Calculated properties

We ran GGA-PBEsol on barium hexafluoroplumbate (BaPbF6) [#148] and found that its position of the strongest Raman peak above 50 cm⁻¹ is 497 cm-1, its dS/dΩ of the strongest Raman line with ω > 50 cm⁻¹ is 392.2 10⁻⁹ per cm and steradian, its total Raman scattering efficiency above 50 cm⁻¹ (excluding LO modes) is 612.6 10⁻⁹ per cm and steradian, its contribution of the strongest Raman mode to the total peak area above 50 cm⁻¹ (without longitudinal optical modes) is 64 % and its frequency of the highest optical mode at q = 0 neglecting LO–TO splitting is 497 cm-1.

We ran r²SCAN on LiMgGa [P-62m] and found that its V/N is 17.7 Å3/atom.

When Ca2 Li1 Pd3 [#166] is calculated with GGA-PBEsol, the electrical resistivity of a square nanowire 8 nm wide at 300 K is 26.6 micro-ohm cm.

When Ca2 Na1 Sr2 [#194] is calculated with r²SCAN (remark: the magnetic order is undecided), the net spin moment is 0.06 Bohr magnetons per atom.

We ran HSE on tetragonal lead tetrafluorostannate and found that its computed energy band gap is 4.31 eV. In the lab, PbSnF4 (fluorite, Fm-3m) shows a band gap of 3.5 eV (quenched to room temperature).

We ran the Wannier-Mott model (on r2SCAN's masses and permittivity) on silver(I) telluride (Ag2Te) [#57] and found that its exciton radius in the hydrogenic Wannier-Mott model is 22.7 Å and its excitonic binding energy EB from the Mott–Wannier model is 0.037 eV.

When H6 Na1 Pt2 Sr1 [#123] is calculated with r²SCAN, the ΔHf is -0.50 eV/atom.

When Ag1 Al1 S1 Se1 [#156] is calculated with r²SCAN, the largest principal effective mass of holes is 2.95 m_0, the energy separation to the next band at the valence band maximum is 0.28 eV, the minimum direct CB1–CB2 splitting near the CBM is 1.74 eV, the minimum energy spacing between the highest and second-highest valence bands near the band edge is 0.00 eV, the energy separation between the CBM and the opposite-spin conduction band edge is 0.00 eV and the splitting between the spin-up and spin-down valence band maxima is 0.00 eV.

We ran r²SCAN on Mo1 S4 Ta1 [#156] (wavelength: 633, thickness: 10) and found that its color coordinate b* is -13, its chroma in the L*a*b* color space is 13, its solar absorption efficiency of a flat surface is 63 %, its light transmittance τv of a layer of thickness 10 nm under daylight illumination is 50 %, its energy width of the hyperbolic regime is 0.52 eV and its difference in %R between polarizations (λ = 633 nm) is 5 points.

When Br1 I1 Te1 [#14] is calculated with optB86b-vdW, the ΔHf is -0.07 eV/atom.

We ran r2SCAN+rVV10 on As2 Cd2 Sr1 [#164] and found that its ρ is 6.04 g cm⁻³ and its cohesive energy per atom is 2.93 eV/atom.

When antiperovskite Ti3InN is calculated with r²SCAN, the V/N is 14.8 Å3/atom.

We ran r²SCAN on La3 N1 S3 [#62] and found that its computed energy band gap is 1.66 eV.

We ran a calculation of effective masses (r2SCAN on HSE06's structure, without spin-orbit coupling) on Al1 Li1 Mg1 Se3 [#8] and found that its lowest hole effective mass in any crystal direction is 0.43 m_0, its largest principal effective mass of holes is 6.97 m_0, its energy separation to the next band at the valence band maximum is 0.74 eV, its smallest vertical gap to the next band up among states near the conduction band edge is 1.26 eV and its minimum energy spacing between the highest and second-highest valence bands near the band edge is 0.47 eV.

We ran r²SCAN on Ga4 Sr1 [#139] and found that its ρ is 5.82 g cm⁻³, its formation energy with respect to competing phases is -52 meV per atom, its cohesive energy per atom is 3.11 eV/atom and its electronic density of states at the Fermi level N(EF) is 0.18 per eV per atom.

We ran r²SCAN on marcasite-type ruthenium diarsenide [#58] and found that its V/N is 16.9 Å3/atom. As measured, it has a volume of 16.61 Å³/atom (diffraction).

When Nb1 O15 P5 [#1] is calculated with HSE06, on the structure from r2SCAN, the HSE06 electronic dielectric constant is 2.68.

When FeCu3 [P4/mmm] is calculated with r²SCAN, the net spin moment is 0.00 Bohr magnetons per atom.

We ran HSE on As1 S2 Sb2 [#12] and found that its computed energy band gap is 0.64 eV.

We ran r²SCAN on Li1 Mo2 S4 [#98] and found that its V/N is 18.8 Å3/atom.

We ran r2SCAN+rVV10 on La2 Pb1 S4 [#122] and found that its static dielectric constant is 43.8.

When Cd1 F4 Sn1 [#39] is calculated with r2SCAN+rVV10, the ρ is 5.79 g cm⁻³, the formation energy with respect to competing phases is 27 meV per atom and the cohesive energy per atom is 3.85 eV/atom.

When silver indium telluride (AgInTe2) [#26] is calculated with r2SCAN with spin-orbit coupling, the proportion of conduction band edge spin polarization along one axis, r2SCAN meta-GGA is 94 %, the spin splitting at the bottom of the conduction band with the r2SCAN meta-GGA is 1 meV, the uniaxial share of the spin texture around the valence band maximum, calculated with r2SCAN is 98 %, the VBM spin splitting (r2SCAN) is 1 meV and the r2SCAN Rashba coefficient αR at the CBM is 0.39 eV Å.

When potassium iodate (KIO3) [#33] is calculated with r²SCAN, the V/N is 17.9 Å3/atom. In the lab, KIO3 (P1) shows a volume of 17.78 Å³/atom (diffraction).